DFT results

Within HSE, orthorhombic Mg2AgPd3Zn2 (No. 69) (remark: doubtful: it relaxed to a cell whose proportions differ from the given one's by over 8%) is found to have a mean atomic volume of 15 Å³ per atom.

MgCdHf2Pt3 (Pm) was studied in r²SCAN, where its mean atomic volume equals 19 Å³ per atom.

SrPd2SnAs (Fmm2) was studied in PET-MAD-S 1.6 (machine-learned potential), where its mean atomic volume equals 22 Å³ per atom.

Within r²SCAN, monoclinic TiIrZn2 (No. 11) is found to have a mean atomic volume of 14 Å³ per atom.

PdAg5 (Cmmm) was studied in EAM (force field), where its mean atomic volume equals 17 Å³ per atom.

Within r²SCAN, tetragonal Fe13Sn2Ge (No. 123) is found to have a mean atomic volume of 13 Å³ per atom.

Within r2SCAN+D3(BJ), trigonal AlPSiS (No. 156) is found to have a mean atomic volume of 21 Å³ per atom.

Within PET-OMAD-S (machine-learned potential), In4B4P2SbAs5 (I-42m) is found to have a mean atomic volume of 20 Å³ per atom.

Within GGA-PBEsol, monoclinic ordered Cd0.4Hg0.6Se0.4S0.6 (No. 8) is found to have a mean atomic volume of 27 Å³ per atom.

monoclinic Al2In3NAs3Sb (No. 8) was studied in r²SCAN, where its mean atomic volume equals 24 Å³ per atom.

Within LDA, monoclinic ordered Hg0.2Zn0.8S0.2Te0.5Se0.3 (No. 5) is found to have a mean atomic volume of 25 Å³ per atom.

tetragonal Nb2RhCo2 (No. 127) was studied in GGA-PBEsol, where its mean atomic volume equals 14 Å³ per atom.

Within GGA-PBEsol, YZrP2 (R-3m) is found to have a mean atomic volume of 20 Å³ per atom.

tetragonal ZrTaAg (No. 129) was studied in PET-OMat-S (machine-learned potential), where its mean atomic volume equals 19 Å³ per atom.

Within r²SCAN, monoclinic MgAgInSeS2 (No. 8) is found to have a mean atomic volume of 25 Å³ per atom.

Within PET-OMAD-S (machine-learned potential), monoclinic Li3Ag3Au5 (No. 8) is found to have a mean atomic volume of 16 Å³ per atom.

monoclinic Ba2CaCdTi2Se8 (No. 6) was studied in GGA-PBEsol, where its mean atomic volume equals 27 Å³ per atom.

Within MACE-MPA-0 (machine-learned potential), cubic V7Pd (No. 229) is found to have a mean atomic volume of 13 Å³ per atom.

monoclinic Bi2SbAs5Te6 (No. 6) was studied in HSE, where its mean atomic volume equals 29 Å³ per atom.

hexagonal Ba2TlPCl2 (No. 187) was studied in GGA-PBEsol, where its mean atomic volume equals 33 Å³ per atom.

Within GGA-PBEsol, monoclinic ordered Ni3Si3.5Ge0.5 (No. 6) is found to have a mean atomic volume of 13 Å³ per atom.

tetragonal Ni3Fe (No. 129) was studied in r²SCAN, where its mean atomic volume equals 11 Å³ per atom. In the lab, Ni3Fe (Pm-3m) shows a volume of 11.14 Å³/atom (diffraction).

rhombohedral yttrium scandate (No. 148) was studied in MACE-MPA-0+D3(BJ) (machine-learned potential), where its mean atomic volume equals 13 Å³ per atom.

orthorhombic Ge2Si2C (No. 44) was studied in GGA-PBEsol, where its mean atomic volume equals 17 Å³ per atom.

Within PBEsol0, trigonal magnesium orthosilicate (No. 164) is found to have a mean atomic volume of 10 Å³ per atom. In experiments on Mg2SiO4 (Pnma), the volume is 10.37 Å³/atom (diffraction).

Li2BeGe (F-43m) was studied in r²SCAN, where its mean atomic volume equals 12 Å³ per atom.

Within GGA-PBEsol, γ′-TiCo3 (remark: doubtful: the cell isn't fully relaxed) is found to have a mean atomic volume of 11 Å³ per atom. In the lab, it shows a volume of 11.38 Å³/atom (diffraction).

Ti6FeCo3Zn2 (I4mm) was studied in GGA-PBEsol, where its mean atomic volume equals 13 Å³ per atom.

Within GGA-PBEsol, WNi4 (I4/m) is found to have a mean atomic volume of 11 Å³ per atom. When it is measured, the volume is 11.67 Å³/atom (diffraction).

Within GGA-PBEsol, V2RuIrRh8 (C2/m) is found to have a mean atomic volume of 13 Å³ per atom.

Within r²SCAN, L12 Pt3Pb (Pm-3m) is found to have a mean atomic volume of 17 Å³ per atom. In experiments on it, the volume is 16.71 Å³/atom (diffraction).

Within PET-OMAD-S (machine-learned potential), hcp Ca (P63/mmc) is found to have a mean atomic volume of 41 Å³ per atom. When Ca (Fm-3m) is measured, the volume is 43.93 Å³/atom (298 K, diffraction).